Simulation summary

β-silver gallium oxide by HSE06 -> computed band-gap energy 1.86 eV [measured: band gap 2.1 eV (β)]
Bi2Mg4Al8Te13 (I-4) by HSE06 -> computed band-gap energy 2.47 eV
LiAgAu2Ti2O6 (C2) by HSE06 -> computed band-gap energy 1.98 eV
PrCu16Zn7AlGe7S32 (Cm) by B3LYP (remark: 4f levels left out) -> computed band-gap energy 1.77 eV
Mg$_{15}$Ni$_{16}$PdO$_{32}$ (I4/mmm, tetragonal) by r²SCAN+U -> computed band-gap energy 0.79 eV
HfV$_{2}$O$_{7}$ (hafnium pyrovanadate) (P6$_{3}$/mmc, hexagonal) by HSE06 -> computed band-gap energy 4.05 eV
LiTlHgZnS4 (I-4) by HSE06 -> computed band-gap energy 1.71 eV
La2Cu(SeO3)4 (P21/c) by r²SCAN+U+rVV10 -> computed band-gap energy 2.55 eV
ordered Ti$_{13}$Ta$_{1.5}$Nb$_{1.5}$N$_{16}$ (R3m, rhombohedral) by r2SCAN -> computed band-gap energy 0.00 eV
BeAl$_{2}$SiO$_{6}$ (Pnma, orthorhombic) by HSE06 -> computed band-gap energy 7.92 eV
InNbO$_{3}$ (P4mm, tetragonal) by HSE06 -> computed band-gap energy 0.56 eV
MgBeC (P4/nmm, tetragonal) by r²SCAN+rVV10 -> computed band-gap energy 1.75 eV
SbSe2 (Cmc21) by G0W0 with spin-orbit coupling -> computed band-gap energy 1.19 eV
NaCuHfSe$_{3}$ (Pnma, orthorhombic) by HSE06 -> computed band-gap energy 1.13 eV [measured: NaCuHfSe3 (P21/m): band gap 1.3 eV (powder, diffuse reflectance)]
MnAl$_{31}$O$_{47}$F (P1, triclinic) by r2SCAN -> computed band-gap energy 3.13 eV
Zn$_{4}$PS$_{2}$Br (Pmn2$_{1}$, orthorhombic) by HSE06 -> computed band-gap energy 2.75 eV
Na$_{2}$TlInSeS$_{3}$ (R3m, rhombohedral) by HSE06 -> computed band-gap energy 1.10 eV
Zr$_{4}$N$_{5}$Te (P$\bar{3}$m1, trigonal) by PBEsol -> computed band-gap energy 0.00 eV
InWO4 (Cmmm) by r²SCAN+U -> computed band-gap energy 2.06 eV
LiNbO$_{2}$ (lithium niobite) (R3m, rhombohedral) by HSE06 -> computed band-gap energy 2.45 eV
Na$_{3}$C$_{26}$(BH$_{4}$)$_{2}$ (P3, trigonal) by r²SCAN+rVV10 -> computed band-gap energy 0.00 eV
Pd$_{6}$Ge$_{2}$Te (Pnma, orthorhombic) by HSE06 -> computed band-gap energy 0.00 eV
Mo$_{3}$ReC$_{2}$ (P$\bar{6}$m2, hexagonal) by r2SCAN -> computed band-gap energy 0.00 eV
Cd2SiTe4 (I-4) by HSE06+D3 -> computed band-gap energy 1.90 eV
BaCu2TiS4 (P21/c) by HSE06 -> computed band-gap energy 2.43 eV
AuTaN$_{2}$ (P4$_{2}$/mcm, tetragonal) by r2SCAN -> computed band-gap energy 0.28 eV
SiTe$_{2}$ (silicon ditelluride) (P2$_{1}$/c, monoclinic) by DD-RSH-CAM with r²SCAN's spin-orbit coupling -> computed band-gap energy 1.85 eV
ordered AlSe$_{0.5}$S$_{0.5}$ (R3m, rhombohedral) by HSE06 -> computed band-gap energy 2.23 eV
Si$_{4}$O$_{8}$Se (P1, triclinic), start: r²SCAN by GW (G0W0 from r²SCAN) -> computed band-gap energy 3.86 eV
BaSrI4 (P212121), start: r²SCAN by GW (G0W0 from r²SCAN) -> computed band-gap energy 6.03 eV
SrPbIn$_{2}$Ge$_{8}$N$_{14}$ (P$\bar{4}$, tetragonal) by DD-RSH-CAM with spin-orbit coupling -> computed band-gap energy 3.01 eV
Bi16NiTi15O56 (C2) by r2SCAN -> computed band-gap energy 1.26 eV